crystal; symmetry; case; observed; functional; remark; result
Zr6CN3; R3; neutral nitrogen-site vacancy (site 2 of 3), supercell of 30 atoms; -; r2SCAN; -; density of states within about 0.4 eV of the Fermi level 0.574 states/eV per atom
SnC2Si9; Cm; -; -; PBEsol; -; density of states within about 0.4 eV of the Fermi level 0.282 states/eV per atom
orthorhombic BaH2; -; -; formation enthalpy = -172 kJ/mol (α, PbCl2 type, 298 K); r2SCAN; -; energy of formation -0.64 eV per atom
sodium barium phosphide (NaBaP); P-62m; (10-10) facet, film 6.8 angstroms in thickness; -; PBEsol; -; "mean distance to the nearest neighbour 2.968 Å; distance between the film's outermost nuclei 5.633 Å; shortest distance between two atoms 2.890 Å"
hexagonal LiIO3; -; -; band gap = 4.43 eV (experimental indirect gap at room temperature); PBE+D3(BJ); -; "calculated widest gap near the Fermi level 3.440 eV; calculated gap between filled and empty levels 3.440 eV"
SbGaSe2S; -; 2D sheet; -; PBEsol; doubtful; electron affinity 4.86 eV
(110) zinc-blende InSb surface; -; film 14.1 angstroms in thickness; -; PET-OMat-S+D3(BJ) (machine-learned potential); -; surface energy 0.53 J/m²
vanadium oxide (VO2); -; (100)-oriented slab, approx. thickness 9 Å, S instead of the outermost O; -; AM05; -; "density of states within about 0.2 eV of the Fermi level 0.428 states/eV per atom; spin polarisation near the Fermi level 70.57 %; largest spin moment on one atom 1.357 μB"